Ge6SSeTe4 (space group Pm, No. 6) by PBEsol0 -> theoretical largest gap near EF 0.833 eV, theoretical HOMO-LUMO gap 0.833 eV
Hf5C4N (space group C2/m), neutral Hf vacancy (next to 4 C and 2 N), 30-atom cell, from the pure elements by SevenNet-l3i5 (machine-learned potential) -> formation energy E_f 6.3 eV
CoNi6Sb (space group P4/mmm, No. 123) by GGA-PBEsol -> mean density of states in a window of roughly ±0.4 eV centred on EF 1.182 states/eV per atom, spin polarization around the Fermi energy -55.58 %, maximum atom-resolved spin moment 1.830 Bohr magnetons
MnCo3 (space group R-3m, No. 166) by HLE17 (remark: doubtful: the result may owe much to the strain of another method's geometry) -> total magnetic moment per atom 2.1 Bohr magnetons per atom [lab value: Co0.75Mn0.25 (alloy, Fm-3m): saturation moment per atom 0.5 μB (magnetisation)]
CdTe (space group P42/mnm, No. 136) by PBE0 -> theoretical band-gap energy 2.4 eV [lab value: CdTe (F-43m): band gap 1.45 eV (bulk)]
In4NP3 (space group P3m1), (11-20) surface, 10.0 Å film by r²SCAN -> average nearest-neighbor distance 2.372 angstrom, film thickness t from the outermost nuclear positions 8.841 angstrom, shortest interatomic distance 2.049 angstrom
GaAl2AsSb2 (100) (space group I-4m2, No. 119), film 4.2 angstroms in thickness by PBEsol+D3(BJ) -> valence band maximum below the vacuum level 5.0 eV
Cd2OTe (110) (space group I-42d, No. 122), film 8.2 angstroms in thickness by r²SCAN -> average nearest-neighbor distance 2.299 angstrom, film thickness t from the outermost nuclear positions 6.952 angstrom, shortest interatomic distance 2.091 angstrom
Ru6Cu2IrCo6 (space group Cm, No. 8) by r²SCAN (remark: not the ground state; doubtful: it includes the strain energy of another functional's geometry) -> enthalpy of mixing ΔH_mix from the R3m end members Ru2IrCo2 and Ru2CuCo2 15.78 meV atom⁻¹
Au2Al (space group I41/amd), (001) surface, 5.7 Å film by r²SCAN -> theoretical band-gap energy 0.0 eV [lab value: bulk Au2Al (phase not stated): band gap 0 eV (metallic, no gap)]
HfPtS3Se (space group Pm, No. 6) by rVV10 (remark: doubtful) -> electron effective mass 0.45 m_0
Sr4BiSbBr2 (space group P21/m, No. 11) by HSE -> average volume per atom 38 Å³/atom